{"formula": "Bi2Te3-type In2Te3", "xc": "vdW-DF", "calculated band-gap energy [eV]": 0.00, "measured": "In2Te3 (α, F-43m): band gap 1.1 eV (298 K)"}
{"formula": "Hf2FeIr3", "sg": "Cmmm", "case": "+1.5% strain applied along the [001] axis", "xc": "PBEsol", "calculated band-gap energy [eV]": 0.00}
{"formula": "Y4Au2ZnGa", "sg": "R-3m", "xc": "r²SCAN", "calculated band-gap energy [eV]": 0.00}
{"formula": "RbAuS2", "sg": "Cmcm", "xc": "HSE06", "calculated band-gap energy [eV]": 2.04}
{"formula": "1T-HfSe2", "sg": "P-3m1", "case": "+4.5% strain applied along the [1-100] axis", "xc": "r2SCAN+rVV10", "calculated band-gap energy [eV]": 0.77, "measured": "unstrained HfSe2 (1T octahedral layered, P-3m1): band gap 1.13 eV"}
{"formula": "OCl2", "sg": "I41/amd", "case": "at 1 GPa", "xc": "HSEsol", "calculated band-gap energy [eV]": 2.96}
{"formula": "WTiSn2Se8", "sg": "C2/m", "case": "using the WTiSn2S8 cell parameters", "xc": "r²SCAN", "calculated band-gap energy [eV]": 0.00}
{"formula": "rutile SnO2", "case": "+3% (100) biaxial strain, out-of-plane dimension fixed", "xc": "WC", "remark": "doubtful: the gap is so narrow that the bands may be crossed or inverted", "calculated band-gap energy [eV]": 0.11, "measured": "unstrained SnO2 (P42/mnm): band gap 3.5 eV (approximate)"}